| formula | symmetry | case | method | volume [Å³ per atom] | observed |
|---|---|---|---|---|---|
| defect chalcopyrite CdIn₂Te₄ | - | - | r²SCAN+rVV10 | 35.3 | volume = 34.10 Å³/atom (diffraction) |
| GdPt₃ | Pm3̄m | - | r²SCAN | 17.5 | volume = 17.12 Å³/atom (diffraction) |
| BMoW | Fmmm | - | r²SCAN | 12.2 | - |
| InY₄Zn₃ | R3̄m | - | r²SCAN | 23.7 | - |
| AsBi₃O₃₆Ta₁₂ | Cm | - | r²SCANh | 13.1 | - |
| Bi5O2S5 | C2/m | - | r²SCAN | 23.0 | - |
| Co₂O₄Si | Imma | - | r²SCAN | 9.8 | volume = 9.87 Å³/atom (diffraction) |
| SiC6As2H18Cl4 | P21/c | - | r²SCAN+rVV10 | 11.3 | - |
| Ge₃O₈Zn₂ | P4₃32 | - | r²SCAN | 10.7 | volume = 10.65 Å³/atom (diffraction) |
| B₄HfTa | P6/mmm | - | r²SCAN | 9.5 | - |
| BrCrS | Pmmn | - | r²SCAN+rVV10 | 22.2 | - |
| Bi₂Fe | I4/mcm | - | r²SCAN | 23.9 | - |
| Mo3Mn3B8 | Pmm2 | - | r²SCAN | 9.1 | - |
| GaPY₂ | Cmcm | - | r²SCAN | 23.6 | - |
| CaPt3Al2 | P6/mmm | - | r²SCAN | 17.6 | - |
| ordered In₁.₅Ga₀.₅O₃ | R3̄ | - | r²SCAN | 12.2 | - |
| FRu₄Sb₈Zr₂₀ | Cm | NSP calculation | r²SCAN | 21.3 | - |
| Sc3BiO | Pm-3m | - | r²SCANh | 18.4 | - |
| La₂PTe | R3̄m | - | r²SCAN | 30.9 | - |
| Ga₃Ni₇Zn₂ | Fmmm | - | r²SCAN | 11.5 | - |
| C₆Ta₅Zr | C2/m | - | r²SCAN | 11.4 | - |
| CdMg₂O₃ | P3̄m1 | - | r²SCAN+rVV10 | 10.5 | - |
| Ag₁₆Ga₁₅S₂₄ScTe₈ | P1 | - | r²SCANh | 23.7 | - |
| In₂Mg₃Sc₃ | Pm | - | r²SCAN+rVV10 | 22.0 | - |